First-principles data

* InBPAs (No. 156), -1.6% (10-10) biaxial strain: PBEsol unit-cell parameter c 6.291 angstrom, crystallographic density D_x 5.144 g/cm^3, average nearest-neighbor distance 2.130 angstrom, minimum first-shell coordination distance d_min of In 2.431 angstrom, maximum first-shell In–neighbour separation r_max 2.566 angstrom, ε_⊥ (normal to the (10-10) plane) 1.188 %
* TaScO4 (No. 119), -1.5% axial strain in the [100] direction: r2SCAN unit-cell parameter c 10.37 angstrom, crystallographic density D_x 6.085 g/cm^3, average nearest-neighbor distance 1.988 angstrom, minimum first-shell coordination distance d_min of Ta 1.968 angstrom, maximum first-shell Ta–neighbour separation r_max 1.995 angstrom, ⟨ε_⊥⟩ 0.529 %
* ZrNbBa2O6 (No. 123), -1.5% (100) biaxial strain: PBEsol unit-cell parameter c 8.161 angstrom, crystallographic density D_x 6.645 g/cm^3, average nearest-neighbor distance 2.200 angstrom, minimum first-shell coordination distance d_min of Zr 2.036 angstrom, maximum first-shell Zr–neighbour separation r_max 2.087 angstrom, ε_⊥ (normal to the (100) plane) 0.914 %
* HfGeO4 (I41/a): PBE (remark: doubtful) unit-cell parameter c 10.62 angstrom, Hf-site bond length averaged over the 8 nearest neighbours 2.210 angstrom [observed: c = 10.5 Å (scheelite, X-ray diffraction)]
* Ti8Al4CN3 (P-3m1), -0.75% biaxial strain in the (10-10) plane: PBE unit-cell parameter c 27.09 angstrom, crystallographic density D_x 4.263 g/cm^3, average nearest-neighbor distance 2.266 angstrom, minimum first-shell coordination distance d_min of N 2.076 angstrom, maximum first-shell N–neighbour separation r_max 2.094 angstrom, ε_⊥ (normal to the (10-10) plane) 0.374 %
* Ti2CN (No. 123), +1% (100) biaxial strain: PBE unit-cell parameter c 4.331 angstrom, crystallographic density D_x 5.051 g/cm^3, average nearest-neighbor distance 2.150 angstrom, minimum first-shell coordination distance d_min of Ti 2.150 angstrom, maximum first-shell Ti–neighbour separation r_max 2.166 angstrom, ε_⊥ (normal to the (100) plane) -0.530 %
* LaInGa (P-6m2), -1.5% biaxial strain in the (10-10) plane: PBEsol unit-cell parameter c 4.312 angstrom, crystallographic density D_x 7.115 g/cm^3, average nearest-neighbor distance 2.844 angstrom, minimum first-shell coordination distance d_min of In 2.589 angstrom, maximum first-shell In–neighbour separation r_max 2.609 angstrom, ε_⊥ (normal to the (10-10) plane) 0.897 %
* In2PSb (P3m1), -1.2% biaxial strain in the (10-10) plane: PBEsol unit-cell parameter c 7.113 angstrom, crystallographic density D_x 5.445 g/cm^3, average nearest-neighbor distance 2.601 angstrom, minimum first-shell coordination distance d_min of In 2.533 angstrom, maximum first-shell In–neighbour separation r_max 2.792 angstrom, ε_⊥ (normal to the (10-10) plane) 1.014 %
* MoB (No. 141), +3% axial strain in the [100] direction: PBEsol unit-cell parameter c 16.77 angstrom, crystallographic density D_x 8.590 g/cm^3, average nearest-neighbor distance 2.098 angstrom, minimum first-shell coordination distance d_min of B 1.854 angstrom, maximum first-shell B–neighbour separation r_max 1.902 angstrom, ⟨ε_⊥⟩ -0.773 % [observed: unstrained MoB (tetragonal, I41/amd): a = 3.11, c = 16.95 Å; unstrained MoB (α, I41/amd): density 8.65 g/cm³]
* AlV2C MAX phase (No. 194), -1.2% axial strain in the [11-20] direction: r2SCAN unit-cell parameter c 13.16 angstrom, crystallographic density D_x 4.979 g/cm^3, average nearest-neighbor distance 2.184 angstrom, minimum first-shell coordination distance d_min of Al 2.718 angstrom, maximum first-shell Al–neighbour separation r_max 2.882 angstrom, ⟨ε_⊥⟩ 0.262 % [observed: unstrained AlV2C (MAX phase, P63/mmc): c = 13.15 Å, density 4.87 g/cm³ (single crystal, theoretical density from lattice constants)]
* layered perovskite Sr2RuO4 (I4/mmm), +2% biaxial strain in the (100) plane: PBE unit-cell parameter c 13.14 angstrom, crystallographic density D_x 5.694 g/cm^3, average nearest-neighbor distance 2.151 angstrom, minimum first-shell coordination distance d_min of O 1.909 angstrom, maximum first-shell O–neighbour separation r_max 2.119 angstrom, ε_⊥ (normal to the (100) plane) -1.625 % [observed: unstrained Sr2RuO4 (I4/mmm): a = 3.864, c = 12.716 Å (diffraction); unstrained Sr2RuO4 (K2NiF4 type, I4/mmm): density 5.911 g/cm³]
* FeSrCO2 (No. 123), -1.2% (100) biaxial strain: PBEsol unit-cell parameter c 3.573 angstrom, crystallographic density D_x 5.491 g/cm^3, average nearest-neighbor distance 2.043 angstrom, minimum first-shell coordination distance d_min of Sr 2.659 angstrom, maximum first-shell Sr–neighbour separation r_max 2.817 angstrom, ε_⊥ (normal to the (100) plane) 0.980 %